- NaHS (P2_1/m, monoclinic), neutral interstitial H (H_i), 36-atom supercell: LAK net spin magnetization integrated over the cell 1 μB, maximum local spin moment 0.309 μB
- HfZr2N3 (I4/mmm), neutral Zr vacancy, 30-atom cell, from the pure elements: DFT (PBEsol) defect formation energy 2.90 eV
- SnGeSeTe (P4mm), (110) surface, 5.9 Å film: HSE06@PBE (remark: doubtful: the step to a band edge, which was taken from another method's bands, may not hold here) VBM depth below vacuum 4.40 eV
- In4AlP3SbAs (Pm, monoclinic): PET-MAD-S 1.6 (machine-learned potential) formation enthalpy -0.34 eV/atom
- P, substitutional Si impurity (Si_P) in a sheet, site fraction 1/32: DFT (PBEsol) calculated ε(lowest unoccupied) − ε(highest occupied) 0.634 eV
- half-Heusler YNiBi, neutral interstitial Y (Y_i), 24-atom cell, μi = μi(pure element): DFT (r2SCAN) (remark: doubtful: it includes the strain energy of another functional's geometry) defect formation energy 3.84 eV
- pyrite-type CuSe2 (110) surface, film thickness 6.6 Å: DFT (PBE) specific surface energy 0.33 J/m^2
- FeCoNi, (100)-oriented film, thickness ≈ 12 Å, indexed as {0001} in the underlying hexagonal cell: DFT (PBEsol) total magnetic moment per atom 1.40 μB per atom
- CoAgSi4 (R-3m): SevenNet-0 (machine-learned potential) (remark: doubtful: it relaxed to a cell whose proportions differ from the given one's by over 8%) formation enthalpy -0.08 eV/atom
- anti-CdCl2-type Cs2O (11-20) surface, film thickness 10.3 Å: HSEsol calculated Eg (direct) 1.757 eV [experimental value: bulk Cs2O (R-3m): smallest direct gap = 2.2 eV (powder, 4.2 K, optical absorption)]
- MnP-type CrP (001) surface (Pnma, orthorhombic), film thickness 5.9 Å: DFT (PBE) specific surface energy 2.10 J/m^2
- TaWMo (100) surface (I4mm, tetragonal), film thickness 9.5 Å: DFT (PBEsol) mean distance to the closest neighbouring atom 2.649 Å, distance between the top and bottom atomic planes of the slab 7.991 Å, shortest interatomic distance d_min 2.523 Å
- RbBa2PCl2 (P-6m2, hexagonal): DFT (PBEsol) formation enthalpy -1.69 eV/atom
- SiGe5N8 (I-4, tetragonal): DFT (PBE) (remark: doubtful) hole effective mass (harmonic mean over directions) 1.458 m0
- Mo3WS4Se4 (R3m, rhombohedral): r2SCAN+D3(BJ) lattice parameter a 6.475 Å, unit-cell parameter c 18.91 Å
- Ga3AlO6 (R3, rhombohedral): MACE-MPA-0 (machine-learned potential) formation enthalpy -2.28 eV/atom